With LDA, we obtain for the (110) PbBiO2Cl surface [Cmcm, #63] (film thickness 15.3 Å) a theoretical Eg^dir of 2.017 eV. In experiments on PbBiO2Cl (Cmcm), the optical gap is 2.45 eV (at an unstated temperature, by diffuse reflectance, on a powder).